Within r2SCAN+D4, fluorite-type Al2Cu (under biaxial strain of -3% in the (001) plane) is found to have a density of electronic states g(E) within roughly 0.2 eV on either side of the Fermi level of 0.263 states/eV per atom, an average v_F of 11.44 10⁵ m/s, a strain-induced change in total energy of 17.91 meV atom⁻¹ and an average in-plane stress (tensile positive) of -6.396 GPa.

BaMn3Sn6 (Cmcm, No. 63) was studied in PBE, where its formation enthalpy equals -0.12 eV per atom.

Within EAM (force field), Fe2PtNi (Pmmm, No. 47) ((001) in-plane biaxial strain of +3%, no out-of-plane cell relaxation) is found to have a strain-induced change in total energy of 22.98 meV atom⁻¹ and an average in-plane stress (tensile positive) of 9.652 GPa.

Within PET-OMat-S (machine-learned potential), ordered Zr1.5Hf1.5N4 (R-3m, No. 166) (remark: without LO-TO splitting) is found to have a highest optical phonon frequency at Γ of 773 cm-1.

A 2D slab of PbCdBr4 was studied in PBEsol, where its a-axis length equals 4.120 angstrom, its b equals 7.325 angstrom, its mean nearest-neighbor separation equals 2.818 angstrom, its thickness excluding van der Waals radii equals 3.297 angstrom, its d_min(Br–first shell) equals 2.769 angstrom and its maximum distance from Br to its first-shell neighbors equals 3.015 angstrom.

Within PBEsol, a 2D slab of VS2 (remark: doubtful) is found to have a density of electronic states g(E) within roughly 0.2 eV on either side of the Fermi level of 0.751 states/eV per atom and a maximum site-projected spin moment of 0.113 μ_B.

Zr5Al2C3 (R-3m, No. 166) was studied in PET-OMat-S (machine-learned potential) (remark: without LO-TO splitting), where its highest optical phonon frequency at Γ equals 590 cm-1.

Fe2Co3Ni3 (P-4m2, No. 115) ([110]–[001] shear strain: +4.5%) was studied in PBEsol, where its mean nearest-neighbor separation equals 2.407 angstrom, its d_min(Co–first shell) equals 2.402 angstrom and its maximum distance from Co to its first-shell neighbors equals 2.503 angstrom.

Within r2SCAN, ZrTa2Si6 (C222, No. 21) is found to have an a-axis length of 4.869 angstrom, a b of 8.363 angstrom, a lattice parameter c of 6.661 angstrom, a mass density of 7.612 g/cc, a mean nearest-neighbor separation of 2.588 angstrom and a d_min(Zr–first shell) of 2.672 angstrom.

Sn2SbBr (Amm2, No. 38) (at 1.5 GPa) was studied in LDA, where its volume equals 27.0 A^3/atom.

Within PET-MAD-S 1.6 (machine-learned potential), 6H-ZnSe (uniaxial strain ∥ [1-100]: -1.5%) is found to have a strain-induced change in total energy of 1.391 meV atom⁻¹ and a σ_uniaxial (tensile > 0) of -1.257 GPa.

Within rigid-ion Morse (force field), SnO2 (C2/c, No. 15) is found to have a volume of 15.2 A^3/atom. Experimentally, SnO2 (P42/mnm) has a volume of 11.91 Å³/atom (diffraction).

SrPSe3 (P21/c, No. 14) (under biaxial strain of +0.75% in the (001) plane) was studied in LAK, where its computed band gap equals 2.72 eV.

Within r2SCAN, AuCu3-type YIn3 (Pm-3m) is found to have a bulk modulus of 60 GPa.

Within PBE, pre-perovskite PbTiO3 (I4/m) is found to have a volume of 15.3 A^3/atom. Measurements on PbTiO3 (I4/m) find a volume of 14.65 Å³/atom (293 K, diffraction).

Within Tersoff (force field), 3C-SiC (F-43m, No. 216) ((111) in-plane biaxial strain of +2%, no out-of-plane cell relaxation) is found to have a strain-induced change in total energy of 15.02 meV atom⁻¹ and an average in-plane stress (tensile positive) of 11.13 GPa.